monoclinic Ge5 Si3 [No. 8], +1% (010) biaxial strain
functional: DFT (LDA)
volume per atom: 21.8 Å³ per atom

cubic Ti-Nb-Mo-Cu compound TiNbMoCu [No. 216], -1% (001) biaxial strain
functional: optB88-vdW
volume per atom: 15.7 Å³ per atom

Sr2Ca2Sb2S [I4/mmm]
functional: DFT (r2SCAN)
volume per atom: 33.0 Å³ per atom

tetragonal Ta-Cr-Ir compound Ta2CrIr [No. 123]
functional: HSEsol
volume per atom: 14.9 Å³ per atom

Sr3Al2As4 [C2/c], at 0.5 GPa
functional: DFT (r2SCAN)
volume per atom: 26.7 Å³ per atom

monoclinic Al1 B2 Ga1 P4 [No. 6], -1.6% (100) biaxial strain
functional: DFT (PBEsol)
volume per atom: 15.3 Å³ per atom

Ni2SiO4 spinel, +0.8% (110) biaxial strain
functional: Hartree-Fock
volume per atom: 9.6 Å³ per atom
expt.: unstrained Ni2SiO4 (Fd-3m): volume = 9.30 Å³/atom (293 K, diffraction)

rhombohedral AlB (aluminum boride) [No. 166]
functional: DFT (r2SCAN)
volume per atom: 10.5 Å³ per atom

tetragonal Ba3Mn2S6 (barium manganese sulfide) [No. 139]
functional: hybrid DFT (HSE06)
volume per atom: 25.8 Å³ per atom

monoclinic MgZn3Se4 (magnesium zinc selenide) [No. 6]
functional: PBEsol+D3(BJ)
volume per atom: 23.1 Å³ per atom

orthorhombic Hf2 N2 S1 [No. 71], -3.6% uniaxial deformation along [010]
functional: PET-OMat-S (machine-learned potential)
volume per atom: 16.5 Å³ per atom

cubic ZrCo3B (zirconium cobalt boride) [No. 221]
functional: DFT (LDA)
volume per atom: 10.9 Å³ per atom

rhombohedral VFe4AlSi2 (vanadium iron aluminum silicide) [No. 166]
functional: DFT (PBEsol)
volume per atom: 10.6 Å³ per atom

tetragonal Ag-Cu compound AgCu5 [No. 123], 5 GPa
functional: rev-vdW-DF2
volume per atom: 12.3 Å³ per atom

tetragonal BeH2 (beryllium hydride) [No. 122], -3.6% uniaxial deformation along [100]
functional: DFT (r2SCAN)
volume per atom: 7.8 Å³ per atom
expt.: unstrained BeH2 (Ibam): volume = 8.09 Å³/atom (diffraction)

CdBe3S3Se [Pmm2]
functional: MACE-MPA-0 (machine-learned potential)
volume per atom: 17.8 Å³ per atom